Calculated properties

When Na2NiO4Si [No. 10] is calculated with hybrid DFT (HSE06), the computed bandgap is 4.62 eV.

When Ag2CuO4Sb [No. 8] is calculated with r2SCAN+rVV10, the enthalpy of formation is -0.90 eV/atom.

We ran DFT (r2SCAN) on FeMn3Nb2 [No. 194] and found that its enthalpy of formation is -0.03 eV/atom.

We ran DFT (r2SCAN) on fcc CoH and found that its maximum atomic magnetic moment μ_max is 1.55 μB, its magnetic polarization J is 0.00 T and its E(lowest non-FM order) − E(FM) is -38.3 meV per magnetic atom. Experiment gives it an ordered moment of 1.3 μB (powder, for Co).

We ran DFT (r2SCAN) on SrCoPd [Pnma] and found that its total magnetic moment per atom is 0.00 μB/atom.

When BiTaO5 [Cc] is calculated with DFT (r2SCAN), the enthalpy of formation is -1.92 eV/atom.

When Co2GeHf [No. 225] is calculated with DFT (r2SCAN), the shear modulus is 81 GPa and the Young's modulus (Y) is 213 GPa.

When hexagonal BN is calculated with diffusion Monte Carlo on cohesion (with LDA's fixed nodes), the DMC cohesive energy is 6.85 eV/atom. When it is measured, the cohesive energy is 6.6 eV per atom (hexagonal).

We ran DFT (r2SCAN) on BaC2Ni [No. 123] and found that its total magnetic moment per atom is 0.00 μB/atom.

When Ba2Sc2Se5 [No. 15] is calculated with DFT (r2SCAN), the average volume per atom is 29.8 A^3/atom.

We ran r2SCAN+U on CrCuO4Ti [No. 12] and found that its maximum atomic magnetic moment μ_max is 2.44 μB, its magnetic polarization J is 0.00 T and its E(lowest non-FM order) − E(FM) is -13 meV per magnetic atom.

We ran hybrid DFT (HSE06) on Sr4Co3RuO12 [I41/a] and found that its HSE06 band gap is 0.00 eV.